1. Lu3Si5N9O in Pbcm: B3PW91 calculated band gap E$_g$ 4.41 eV
2. ReSTe in F-43m, uniaxial strain ∥ [110]: +3%: r2SCAN density ρ 8.693 g/cm^3, ⟨d$_{NN}$⟩ 2.493 Å, min. Re–1NN distance 2.328 Å, longest Re bond length in the first coordination shell 2.334 Å, mean transverse normal strain -0.722 %
3. RhCoAgF$_6$ in P312: r2SCAN optical absorption threshold at 10 per micron 2.202 eV, reflectance R at λ = 589 nm 15.45 %, n(589 nm) 2.259, imaginary refractive index (589 nm) 0.257, n(193 nm) 2.267
4. GaAlAu$_2$Ba in Pmm2, [010], [001] shear strain component = +3.6%: r2SCAN calculated band gap E$_g$ 0.00 eV
5. Mg$_2$CaS$_3$ in C2/m: PBEsol lattice constant a 6.542 Å, lattice parameter b 11.33 Å, lattice parameter c 6.532 Å, density ρ 2.689 g/cm^3, ⟨d$_{NN}$⟩ 2.615 Å, interaxial angle β in the conventional cell 109.4 degrees
6. CuAl2-type Mo$_2$B, uniaxial strain ∥ [001]: +0.5%: r2SCAN mean atomic volume 12.2 Å3/atom; vs experiment: unstrained Mo2B (I4/mcm): volume = 12.15 Å³/atom (diffraction)
7. TaInO$_4$ in Cmcm: HSE06+BSE exciton binding energy (lowest direct state) 0.535 eV, n at 589 nm including e–h interaction 1.963
8. CdAgCuGeSe$_2$Te$_2$ in P1, uniaxial strain ∥ [010]: -1%: r2SCAN calculated direct gap E$_g$,dir 0.166 eV
9. MgSbTe$_2$I in C2/m: GW (G0W0@r2SCAN) calculated band gap E$_g$ 2.01 eV
10. ordered MgTe$_{0.25}$Se$_{0.25}$S$_{2.5}$ in P-1: SCAN mean density of states in a window of roughly ±0.4 eV centred on E$_F$ 0.237 states/eV per atom
11. L21 Co$_2$MnGe, -3% (001) biaxial strain: HSE06 calculated band gap E$_g$ 0.00 eV; vs experiment: unstrained Co2MnGe (L21 Heusler, Fm-3m): band gap = 0 eV (metallic, no gap)
12. ordered MoSSe$_{0.5}$Te$_{0.5}$ in P3m1: LDA (remark: doubtful) electron effective mass 0.69 m0
13. MoVO$_5$ in P4/n: PBEsol+SOC mean density of states in a window of roughly ±0.4 eV centred on E$_F$ 0.162 states/eV per atom, maximum site-projected spin moment 0.821 μ_B, magnitude of the largest atomic orbital magnetic moment 0.034 μ_B; vs experiment: ordered moment = 0.41 μB (for V, 2 K, neutron powder diffraction)
14. Al$_3$HfC$_3$Si in R3m: r2SCAN+SOC mean density of states in a window of roughly ±0.2 eV centred on E$_F$ 0.443 states/eV per atom
15. Ga$_2$In$_3$NSb$_4$ in Imm2: HSE06 calculated band gap E$_g$ 0.00 eV
16. InNi$_6$Mn in P4/mmm: r2SCAN mean atomic volume 11.9 Å3/atom
17. Ag$_3$Ni$_4$Co in Cmmm: HSE06 net spin moment 0.74 μB/atom
18. CuLiCl$_3$ in Cmc2$_1$: rev-vdW-DF2 ΔE$_f$ -1.13 eV atom⁻¹
19. ordered ScIn$_{0.5}$Ga$_{0.5}$O$_3$ in R3, ordering with R3 symmetry, 33% of pairs unlike: LDA (remark: doubtful: it includes the strain energy of another functional's geometry) ΔE$_f$ -2.87 eV atom⁻¹
20. CH3BrClF in Pnma: r2SCAN+D3(BJ) (remark: doubtful) electron effective mass 2.49 m0
21. MnNaAsO$_4$ in I-4: SevenNet-0 (machine-learned potential) C$_{44}$ 20.94 GPa, ν$_H$ 0.311, longitudinal sound speed in the polycrystalline material 4.241 km/s, v$_t$ (polycrystal) 2.223 km/s, Debye temperature from elastic wave velocities 290.6 K
22. NaGeO in I4/mmm: PBEsol mean density of states in a window of roughly ±0.2 eV centred on E$_F$ 0.240 states/eV per atom
23. Cd6PbS3Te4 in R3m: PBEsol mean atomic volume 31.1 Å3/atom
24. C$_{16}$H$_{12}$N$_8$Se$_2$ in P-1: HSE06+D3 mean atomic volume 10.8 Å3/atom